ZrO2 (space group Pca21), (010) surface, 10.2 Å film by r2SCAN meta-GGA → calculated smallest direct gap 3.905 eV [lab value: bulk ZrO2 (monoclinic, P21/c): smallest direct gap = 5.3 eV (electron energy loss spectroscopy)]
M'-YTaO4 (space group P2/c), (010) surface, slab thickness = 16.6 Å by DFT-LDA → calculated smallest direct gap 4.064 eV [lab value: bulk YTaO4 (C2/c): optical gap = 5.0 eV (single crystal, absorption edge from Tauc plots of polarized transmittance)]
InGaS2 (space group R3m), sheet, 2 layers by PBE+D3(BJ) → calculated smallest direct gap 1.532 eV
ordered Sn0.5Si0.5O2 (space group C2221), (110) surface, slab thickness = 15.3 Å by DFT (PBEsol) → calculated smallest direct gap 2.760 eV
As1 N1 (space group Cmc21), 2D sheet, 1-layer by GLLB-SC → calculated smallest direct gap 3.343 eV
AgBiS (space group Pnma), (010) surface, 6.6 Å film by HSEsol → calculated smallest direct gap 1.271 eV
quartz-type GeO2 by DFT (PBE) → calculated smallest direct gap 3.437 eV [lab value: band gap = 6.6 eV (hexagonal, quartz type)]
Mo2 S2 Se1 Te1 (space group Pm), 2D sheet, 1-layer by HSE06@PBE → calculated smallest direct gap 2.043 eV
Pb5 S2 Se2 Te1 (space group R-3m), (11-20) surface, slab thickness = 8.6 Å by LAK → calculated smallest direct gap 1.540 eV
Ba2 Bi1 O6 Ta1 (space group C2/m) by HSE06@PBE → calculated smallest direct gap 3.648 eV [lab value: Ba2 Bi1 O6 Ta1 (R-3): band gap = 3.2 eV (film, 40 nm, optical absorption)]
Cd1 K2 Se4 Si1 (space group I-4), (100) surface, slab thickness = 11.3 Å by DFT-LDA → calculated smallest direct gap 1.545 eV
Al1 Cl1 O1 (space group Pmmn), 2D sheet, 1-layer by PBE+D3 → calculated smallest direct gap 6.205 eV
beta-Si3N4, (0001) surface, slab thickness = 4.4 Å by DFT (PBEsol) → calculated smallest direct gap 1.256 eV [lab value: bulk Si3N4 (Fd-3m): band gap = 5.05 eV]
ordered GeS0.5Se0.5 (space group P21/m), 2D sheet, 3 monolayers by SCAN → calculated smallest direct gap 1.361 eV [lab value: bulk GeS0.5Se0.5 (alloy, Pnma): smallest direct gap = 1.38 eV (polarised absorption and photoreflectance)]
Ga2PAs (space group P3m1), (11-20) surface, 5.9 Å film by GLLB-SC → calculated smallest direct gap 2.265 eV [lab value: GaP0.5As0.5 (alloy, F-43m): smallest direct gap = 2.04 eV (polycrystal, 1e+17 carriers per cm³, 300 K, electroreflectance)]
Al1 As1 Bi1 In1 (space group R3m), (11-20) surface, slab thickness = 20.1 Å by r2SCAN meta-GGA → calculated smallest direct gap 0.413 eV